Calculated properties

Y3N2 (space group R-3m), neutral Y vacancy (3-fold site), 35-atom cell / r2SCAN meta-GGA / density of electronic states g(E) within roughly 0.4 eV on either side of the Fermi level: 0.532 states/eV per atom
Sc2HfB6 (space group P6/mmm), (10-10) surface, 14.1 Å film / r2SCAN meta-GGA / WF: 3.68 eV
(100) tetragonal rubidium nickel oxide Rb<sub>3</sub>NiO<sub>2</sub> surface (space group P4<sub>2</sub>/mnm, tetragonal), 6.2 Å film / HSE06 hybrid DFT / highest spin moment of any atom: 0.927 μB
Pd7Cu4Ga (space group P-3m1), Ag substituting for Pd (next to 6 Cu and 8 Pd), 1 in 21 / r2SCAN meta-GGA / substitution energy E<sub>sub</sub>: 0.04 eV
(110) orthorhombic intermetallic LaRhAl<sub>2</sub> surface (space group Cmcm, orthorhombic), 11.8 Å film / GGA-PBEsol / density of electronic states g(E) within roughly 0.2 eV on either side of the Fermi level: 0.692 states/eV per atom
InAl5As6 (space group R3), neutral Al vacancy (site 1 of 3), 24-atom cell, from the pure elements / MS1 (remark: doubtful: it includes the strain energy of another functional's geometry) / formation energy E<sub>f</sub>: 4.46 eV
RbK3Na2Li2Te4 (space group Fmm2) / WC (remark: doubtful) / orientationally averaged effective hole mass (harmonic average): 0.679 m_e
tetragonal strontium niobium oxide SrNb<sub>5</sub>O<sub>8</sub> (space group P4/m, tetragonal), neutral V<sub>O</sub> (site 2 of 2), 28-atom cell, from the pure elements / GGA-PBEsol / formation energy E<sub>f</sub>: 5.71 eV
O3-LiMoO<sub>2</sub> / r2SCAN meta-GGA / cell length a: 2.768 Å / unit cell dimension c: 16.07 Å [experiment: a = 2.866, c = 15.474 Å (neutron powder diffraction)]
(11-20) rhombohedral calcium mercury bromide CaHgBr<sub>2</sub> surface (space group R-3m, rhombohedral), 14.5 Å film / HSE06 hybrid DFT (remark: doubtful: it includes the strain energy of another functional's geometry) / surface energy per unit area: 0.25 J/m^2
SrRh6SbAs3 (space group P-6m2), neutral As-on-Rh antisite (4-fold site), 33-atom cell, from the pure elements / MACE-MPA-0 (machine-learned potential) / formation energy E<sub>f</sub>: 2.17 eV
tetragonal intermetallic Sr<sub>2</sub>Pd (space group I4/mmm, tetragonal) / r²SCAN+SOC / density of electronic states g(E) within roughly 0.4 eV on either side of the Fermi level: 0.588 states/eV per atom
hexagonal scandium nickel germanide ScNi<sub>6</sub>Ge<sub>4</sub> (space group P-6m2, hexagonal) / r2SCAN meta-GGA / cell length a: 6.745 Å / unit cell dimension c: 3.642 Å
(110) tetragonal intermetallic VNiGa surface (space group I4mm, tetragonal), 7.5 Å film / r2SCAN meta-GGA / surface energy per unit area: 1.94 J/m^2
Ga4B2N4AsP (space group Cm) / HSE06 hybrid DFT / B<sub>0</sub>: 176 GPa
trigonal potassium indium bromide KInBr<sub>3</sub> (space group P-3, trigonal), Tl<sub>In</sub> (site 2 of 2), 1 in 8 / OFR2 / calculated largest gap near E<sub>F</sub>: 2.033 eV / calculated energy gap between occupied and unoccupied states: 2.033 eV
MAX-phase Mo<sub>2</sub>GaC, Ru<sub>Mo</sub>, 1 in 16 / r2SCAN meta-GGA / density of electronic states g(E) within roughly 0.4 eV on either side of the Fermi level: 0.563 states/eV per atom
LiBi (space group P4/mmm), (110) surface, 16.5 Å film / r²SCAN+SOC (remark: doubtful: it includes the strain energy of another functional's geometry) / surface energy per unit area: 0.31 J/m^2
cubic beryllium zinc selenide Be<sub>3</sub>ZnSe<sub>4</sub> (space group P-43m, cubic), Bi<sub>Se</sub>, 1 in 32 / MACE-MPA-0 (machine-learned potential) / substitution energy E<sub>sub</sub>: 3.43 eV
tetragonal hafnium selenide Hf<sub>3</sub>Se<sub>2</sub> (space group I4/mmm, tetragonal) / r²SCAN+rVV10 (remark: doubtful: it includes the strain energy of another functional's geometry) / ΔE<sub>f</sub>: -1.09 eV/atom
(110) orthorhombic Ta<sub>2</sub>CN surface (space group Cmc2<sub>1</sub>, orthorhombic), 4.1 Å film / HSE06 hybrid DFT (remark: doubtful: it includes the strain energy of another functional's geometry) / surface energy per unit area: 2.84 J/m^2
rhombohedral Al<sub>6</sub>C<sub>3</sub>N<sub>2</sub> (space group R-3m, rhombohedral), Pb<sub>Al</sub> (next to 3 C), 1 in 18 / MACE-MPA-0 (machine-learned potential) / substitution energy E<sub>sub</sub>: 4.87 eV
FeCoNi3 (space group Cmcm), (010) surface, 17.3 Å film / r2SCAN meta-GGA / calculated band gap: 0.00 eV
MgRu2Al3, (110) film, about 9 Å thick (on the ordered crystal's own axes), with Ga for the outermost Al / HSE06 hybrid DFT / WF: 4.35 eV